{"compound": "PNO", "space_group": "Cc", "system": "(001) in-plane biaxial strain of +3%", "method": "HSE12s", "calculated bandgap [eV]": 6.84}
{"compound": "La2AuCu intermetallic", "space_group": "P4/mmm", "method": "GGA-PBEsol", "elastic-constant Debye temperature TD [K]": 169.0}
{"compound": "Zn2Ni3As", "space_group": "R-3m", "method": "optB88-vdW", "remark": "doubtful: the average over energy may be far from the value at the Fermi level itself, and can even change the other way", "DOS within ~0.2 eV of EF [states/eV per atom]": 0.606}
{"compound": "MoSSe", "space_group": "Cm", "method": "GW (G0W0 from HSE06)", "calculated bandgap [eV]": 1.44, "experiment": "MoSSe (P3m1): optical gap 1.78 eV (film, 1 layer, 0 K, photoluminescence of the neutral exciton)"}
{"compound": "anti-La2O3-type magnesium nitride", "method": "HSE", "calculated minimum direct band gap [eV]": 2.846, "experiment": "Mg3N2 (Ia-3): band gap 2.8 eV"}
{"compound": "Mg2Rb2PSb", "space_group": "P4mm", "method": "PET-MAD-S 1.6 (machine-learned potential)", "average volume per atom [Å³/atom]": 30.2}
{"compound": "CoAuCu", "space_group": "P3m1", "system": "+3% biaxial strain in the (11-20) plane, other dimensions held", "method": "GGA-PBEsol", "DOS within ~0.2 eV of EF [states/eV per atom]": 1.002, "average Fermi velocity [10⁵ m/s]": 3.315, "spin polarization P close to the Fermi level [%]": -68.72, "largest on-site spin moment [μB]": 1.800, "strain energy Es [meV/atom]": 26.77, "mean biaxial stress (tension positive) [GPa]": 9.793}
{"compound": "half-Heusler CdNaAs", "method": "MACE-MPA-0 (machine-learned potential)", "B0 [GPa]": 43}
{"compound": "LiInTe2", "space_group": "P-3m1", "method": "MACE-MPA-0 (machine-learned potential)", "formation energy from the elements [eV per atom]": -0.54}
{"compound": "cesium rubidium silver chloride (CsRbAgCl7)", "space_group": "I-4m2", "method": "r²SCAN", "maximum zone-centre vibrational frequency of the computational cell [cm-1]": 352.7}
{"compound": "tetragonal barium tungstate", "system": "at 4.5 GPa", "method": "r²SCAN", "lowest zone-centre optic mode frequency (negative when imaginary) [cm-1]": 59.42, "mean high-frequency relative permittivity": 3.423, "long-wavelength index of refraction (isotropic average)": 1.850, "birefringence n∥ − n⊥ relative to the optic axis": 0.004, "experiment": "BaWO4 (tetragonal, I41/a) at ambient pressure: refractive index 1.84 (at 1064 nm)"}
{"compound": "GeS (germanium monosulfide)", "space_group": "P4/nmm", "method": "optB88-vdW", "average volume per atom [Å³/atom]": 21.5, "experiment": "GeS (Pnma): volume 20.48 Å³/atom (diffraction)"}
{"compound": "hafnium vanadium selenide (HfVSe4)", "space_group": "P2/m", "method": "r2SCAN+D3(BJ)", "DOS within ~0.2 eV of EF [states/eV per atom]": 0.335, "spin polarization P close to the Fermi level [%]": 61.22, "largest on-site spin moment [μB]": 1.468}
{"compound": "LiIrSe2", "space_group": "R-3m", "system": "-3% biaxial strain in the (11-20) plane", "method": "GGA-PBEsol", "lowest zone-centre optic mode frequency (negative when imaginary) [cm-1]": 115.7}
{"compound": "hafnium titanium sulfide (HfTi4S10)", "space_group": "C2/m", "method": "r2SCAN+rVV10", "formation energy from the elements [eV per atom]": -1.64}
{"compound": "Cd2GaAl2", "space_group": "P2/m", "method": "mBEEF", "DOS within ~0.2 eV of EF [states/eV per atom]": 0.380}
{"compound": "Ca2RhPt3 intermetallic", "space_group": "R-3m", "system": "+2.25% shear deformation between [1-100] and [0001]", "method": "PBEsol+DMFT", "calculated bandgap [eV]": 0.00}
{"compound": "gold copper fluoride (AuCuF6)", "space_group": "R-3", "system": "+1.5% shear deformation between [0001] and [11-20]", "method": "HISS", "calculated minimum direct band gap [eV]": 1.180, "strain energy Es [meV/atom]": 0.024, "shear stress component [GPa]": 0.148}
{"compound": "scandium aluminum nitride (Sc3AlN4)", "space_group": "Pm-3m", "system": "(001) in-plane biaxial strain of +3%", "method": "GGA-PBEsol", "average volume per atom [Å³/atom]": 11.0}
{"compound": "barium copper arsenide (BaCuAs)", "space_group": "P-6m2", "system": "at the lattice parameters of BaPdAs", "method": "rSCAN", "remark": "doubtful: the gap is so narrow that the bands may be crossed or inverted", "calculated minimum direct band gap [eV]": 0.635}
{"compound": "AlNaRbCsH6", "space_group": "F-43m", "system": "(001) in-plane biaxial strain of -1%", "method": "PET-MAD-S 1.6 (machine-learned potential)", "strain energy Es [meV/atom]": 0.395, "mean biaxial stress (tension positive) [GPa]": -0.443}
{"compound": "hafnium ruthenium boride (HfRu3B)", "space_group": "Pm-3m", "method": "rev-vdW-DF2", "average volume per atom [Å³/atom]": 13.7}
{"compound": "RhPTe", "space_group": "P213", "method": "GGA-PBEsol", "remark": "doubtful", "mean high-frequency relative permittivity": 22.78, "long-wavelength index of refraction (isotropic average)": 4.773}
{"compound": "magnesium cadmium mercury selenide (MgCdHgSe3)", "space_group": "P3m1", "method": "PET-OMat-S (machine-learned potential)", "average volume per atom [Å³/atom]": 29.2}
{"compound": "Ba2Mg3Zn", "space_group": "R-3m", "method": "HSEsol", "B0 [GPa]": 24}
{"compound": "cesium lithium sulfide (CsLiS)", "space_group": "P4/nmm", "method": "PET-OMAD-S (machine-learned potential)", "arithmetic mean of the Voigt and Reuss shear moduli [GPa]": 15.84, "Young's modulus (Voigt–Reuss–Hill average) [GPa]": 38.24, "C11 [GPa]": 46.69, "C12 [GPa]": 12.36, "C13 [GPa]": 14.33, "C33 [GPa]": 26.35}
{"compound": "PbSnCd2Ge2P2As2", "space_group": "P1", "system": "(100) in-plane biaxial strain of +0.8%", "method": "MACE-MPA-0 (machine-learned potential)", "average volume per atom [Å³/atom]": 25.1}
{"compound": "magnesium lanthanum nickel arsenide (MgLaNi2As2)", "space_group": "P-3m1", "method": "SevenNet-0 (machine-learned potential)", "remark": "without LO-TO splitting", "top zone-centre optical mode [cm-1]": 245}
{"compound": "cesium bismuth fluoride (CsBiF4)", "space_group": "P4/mmm", "method": "HSE", "formation energy from the elements [eV per atom]": -2.59}
{"compound": "CaSc2Rh3 intermetallic", "space_group": "P4/mmm", "method": "r²SCAN", "remark": "without LO-TO splitting", "top zone-centre optical mode [cm-1]": 301}
{"compound": "Cd2ZnMgS2Se2", "space_group": "Pm", "method": "HSE", "formation energy from the elements [eV per atom]": -0.96}
{"compound": "Si4C3Ge", "space_group": "P-43m", "method": "HSE12", "DOS within ~0.2 eV of EF [states/eV per atom]": 0.034}